| Crystal | Symmetry | Case | Method | Computed band gap [eV] | measured |
|---|---|---|---|---|---|
| Ga5 Rh4 Ru1 | P4/mmm | lattice parameters set to RuRh₄Al₅ values | PBEsol+SOC | 0.00 | - |
| Bi1 F6 Rh1 | R3̄ | - | WC | 1.37 | - |
| Pt1 Te5 | P2/m | shear strain of +1.12% between the [010] and [100] directions | HSEsol | 0.00 | - |
| Hg1 Pb2 S2 Se1 | C2/c | - | r²SCAN | 0.93 | - |
| AuSn2 | C2/c | - | HSE03 | 0.00 | AuSn2 (Pbca): band gap = 0 eV (a metal, no gap) |
| Al1 Li1 Pt1 Ti1 | F4̄3m | lattice parameters set to LiTiPtGa values | PBE0 | 2.37 | - |
| SnGe4 | Imma | +2.4% biaxial strain in the (100) plane | HSE | 0.00 | - |
| SrNbNO2 | Ima2 | - | MS2 | 0.70 | SrNbNO2 (alloy, I4/mcm): band gap = 1.9 eV (optical absorption edge) |
| GeS2 | I-42d | at 6 GPa | HSE | 2.96 | GeS2 (phase not stated) at ambient pressure: band gap = 3.4 eV |
| Nb2CoNi3Si4 | C222 | - | r²SCAN | 0.00 | - |
| baddeleyite-type LuOF | - | - | MS0 | 5.15 | - |
| Bi2 O2 Se1 | I4/mmm | +3% equibiaxial strain in (110), other strain components zero | WC | 0.26 | - |
| Ta3Be2 | P4/mbm | on the lattice of Ta3B2 | DFT-LDA | 0.00 | unstrained Ta3Be2 (tetragonal, P4/mbm): band gap = 0 eV (a metal, no gap) |
| Ge1 O8 Sc4 | C2/m | lattice parameters set to Ga₄GeO₈ values | r²SCAN+rVV10 | 4.22 | - |
| As3 B4 N1 | Pmm2 | - | GGA-PBEsol | 0.00 | - |
| Hf1 Si2 Ti1 | Pmc2₁ | - | HSE | 0.00 | - |